DFT results

[PBEsol] UAg₂Tl₂Se₄ (C2/m): net magnetic moment = 0.22 μB/atom
[BEEF-vdW] inverse Heusler Fe₂CoSi (F-43m), (110) surface plane, 3.9 Å thick film: net magnetic moment = 1.50 μB/atom
[PBEsol] Li₂NiO₂, thin film exposing the (0001) face, ≈10-Å-thick layer: net magnetic moment = 0.40 μB/atom
[HSE06] α-iron: net magnetic moment = 2.74 μB/atom; vs measured: saturation moment per atom 2.22 μB (bulk)
[LDA] Ti4FeZn (P4/mmm), (110) surface, 6.2 Å film: net magnetic moment = 0.06 μB/atom
[PBEsol] MnIr₃Al₂ (P-3m1), (10-10) surface plane, 14.7 Å thick film: net magnetic moment = 0.64 μB/atom
[LDA] rock-salt CrN (Fm-3m) (remark: not the ground state): net magnetic moment = 1.08 μB/atom
[LDA] UPt (R-3m): net magnetic moment = 0.00 μB/atom; vs measured: UPt (phase not stated): saturation moment per atom 0.225 μB (polycrystal, 4.2 K, sample dependent, 0.4 to 0.5)
[r²SCAN+rVV10] FeCo₃Ge (Cmcm), (001) surface plane, 7.9 Å thick film: net magnetic moment = 1.60 μB/atom
[r²SCAN] RhPd₃ (I4/mmm): net magnetic moment = 0.63 μB/atom
[PBEsol+U+SOC] PbMn2Br6 (C2/m), sheet, 2 layers: net magnetic moment = 1.11 μB/atom
[HSE06] MnCoGe (P-62m): net magnetic moment = 1.56 μB/atom; vs measured: MnCoGe (Pnma): net moment 1.38 μB/atom